{"compound": "CoNi2Ir", "space_group": "#123", "method": "rMGGAC", "density of states within about 0.4 eV of the Fermi energy [states/eV per atom]": 0.776, "spin polarisation of the electronic states near the Fermi level [%]": -44.12, "maximum local spin moment [μ_B]": 2.286}
{"compound": "MgNb2Ir3", "space_group": "#123", "system": "point defect Nb_Mg[0], 24-atom cell, chemical potentials of the pure elements", "method": "DFT (r2SCAN)", "energy of formation [eV]": -0.27}
{"compound": "lakargiite (CaZrO3)", "system": "point defect As_O (4-fold site), substituted fraction x = 1/24", "method": "DFT (PBEsol)", "cell parameter a [Å]": 5.707, "cell parameter along the b axis [Å]": 8.337, "unit-cell parameter c [Å]": 5.605, "mean dopant–neighbour distance over the 4 closest atoms [Å]": 2.661, "relative change in mean atomic volume [%]": 4.531}
{"compound": "Au3SnSb2", "space_group": "I4/mmm", "system": "(100) surface, 8.0 Å film", "method": "r2SCAN+SOC", "calculated electronic band gap [eV]": 0.00}
{"compound": "InSn3", "space_group": "#139", "system": "point defect Ge_In, substituted fraction x = 1/8", "method": "GAM", "remark": "doubtful", "density of states within about 0.4 eV of the Fermi energy [states/eV per atom]": 0.509}
{"compound": "MgLa2SnO6", "space_group": "#148", "system": "point defect Ba_La, substituted fraction x = 1/6", "method": "DD-RSH-CAM", "calculated largest energy gap near the Fermi level [eV]": 5.118, "net spin magnetic moment per cell [μ_B]": 1, "maximum local spin moment [μ_B]": 0.330}
{"compound": "BaO2F", "space_group": "#160", "system": "point defect V_O[0] (5-fold site), supercell of 32 atoms", "method": "DFT (r2SCAN)", "average outward displacement of the defect's nearest neighbors [Å]": -1.613, "maximum host-atom displacement Δr_max [Å]": 1.613}
{"compound": "IrRhPd", "space_group": "P-3m1", "system": "(10-10) surface, 7.0 Å film", "method": "HSE03", "vacuum work function [eV]": 5.04}
{"compound": "Hf3Nb3B4", "space_group": "#38", "method": "hybrid DFT (HSE06)", "calculated electronic band gap [eV]": 0.00}
{"compound": "YAgSn2S4", "space_group": "#10", "method": "DFT (r2SCAN)", "calculated electronic band gap [eV]": 0.77}
{"compound": "Ru4CuAl5", "space_group": "P4/m", "system": "(101) surface, 11.0 Å film", "method": "SevenNet-0 (machine-learned potential)", "surface energy [J/m2]": 2.25}
{"compound": "Mg2MnCl6", "space_group": "C2/m", "system": "sheet, 1 layer", "method": "rVV10", "conduction-band effective mass [m_0]": 1.77}
{"compound": "Sc8P3S4", "space_group": "#12", "system": "point defect V_Sc[0] (next to 3 P and 3 S), supercell of 30 atoms", "method": "hybrid DFT (HSE06)", "density of states within about 0.4 eV of the Fermi energy [states/eV per atom]": 0.310}
{"compound": "Y3N2 (11-20)", "space_group": "#166", "system": "5.2 Å slab", "method": "DFT (r2SCAN)", "density of states within about 0.2 eV of the Fermi energy [states/eV per atom]": 0.765}
{"compound": "SrAlSiH", "space_group": "#156", "method": "HSEsol", "calculated min. direct gap [eV]": 1.727}
{"compound": "YbCoIn5", "space_group": "P4/mmm", "system": "neutral In vacancy (12-fold site), 28-atom cell, from the pure elements", "method": "DFT (r2SCAN)", "energy of formation [eV]": 1.29}
{"compound": "MnPt3Sb8 (0001)", "space_group": "#148", "system": "11.1 Å slab", "method": "GAM", "remark": "not the ground state", "vacuum work function [eV]": 4.30}
{"compound": "Mn2FeSn (110)", "space_group": "#216", "system": "8.4 Å slab", "method": "rMS-RPBEl", "vacuum work function [eV]": 4.14}
{"compound": "LaPdBi2", "space_group": "P4/nmm", "system": "(100) surface, 9.3 Å film", "method": "r2SCAN+SOC", "vacuum work function [eV]": 3.69}
{"compound": "Ti2NbB4", "space_group": "#71", "system": "point defect V_Ti[0], supercell of 35 atoms", "method": "DFT (r2SCAN)", "density of states within about 0.4 eV of the Fermi energy [states/eV per atom]": 0.341}
{"compound": "KSrNb2O6", "space_group": "#65", "system": "point defect Se_O (site 2 of 2), substituted fraction x = 1/18", "method": "OFR2", "remark": "doubtful: it includes the strain energy of another functional's geometry", "substitutional energy [eV]": 5.50}
{"compound": "Hf2MnRh", "space_group": "#123", "method": "DFT (r2SCAN)", "density of states within about 0.4 eV of the Fermi energy [states/eV per atom]": 0.346}
{"compound": "beta-CoSO4", "method": "DFT (r2SCAN)", "remark": "not the ground state", "cell parameter a [Å]": 8.604, "cell parameter along the b axis [Å]": 6.674, "unit-cell parameter c [Å]": 4.742, "expt.": "a = 8.624, b = 6.715, c = 4.744 Å (diffraction, on the paper's own axes)"}
{"compound": "RuIr", "space_group": "#8", "system": "point defect V_Ir[0] (site 4 of 5), 30-atom supercell, Ir-rich conditions", "method": "BEEF-vdW", "remark": "doubtful: it includes the strain energy of another functional's geometry", "energy of formation [eV]": 2.10}
{"compound": "Bi3SbAsSe2", "space_group": "P-1", "method": "OFR2", "remark": "doubtful: it includes the strain energy of another functional's geometry", "ΔHf [eV per atom]": -0.12}
{"compound": "Ba5Sn2Bi", "space_group": "#140", "system": "point defect V_Sn[0], supercell of 32 atoms", "method": "hybrid DFT (HSE06)", "density of states within about 0.4 eV of the Fermi energy [states/eV per atom]": 0.483}
{"compound": "Li4OsH6", "space_group": "#167", "method": "hybrid DFT (HSE06)", "calculated largest energy gap near the Fermi level [eV]": 4.025, "calculated gap between the highest occupied and lowest unoccupied levels [eV]": 4.025}
{"compound": "CrIr3", "space_group": "#221", "system": "point defect Ta_Ir, substituted fraction x = 1/24", "method": "PBEsol+DMFT", "maximum dynamically screened moment of a d shell in the paramagnetic state [μ_B]": 1.264, "largest instantaneous d-electron local moment [μ_B]": 2.378}
{"compound": "Nb2PdAl3 (10-10)", "space_group": "#194", "system": "13.5 Å slab", "method": "DFT (r2SCAN)", "surface energy [J/m2]": 2.17}
{"compound": "Eu2PBr", "space_group": "R-3m", "system": "(11-20) surface, 6.3 Å film", "method": "DFT (r2SCAN)", "magnetic moment [μ_B/atom]": 3.50}
{"compound": "LiAuS2", "space_group": "#12", "method": "rev-vdW-DF2", "calculated largest energy gap near the Fermi level [eV]": 0.649, "calculated gap between the highest occupied and lowest unoccupied levels [eV]": 0.000}
{"compound": "ZrW2", "space_group": "#194", "method": "DFT (r2SCAN)", "ΔHf [eV per atom]": -0.11}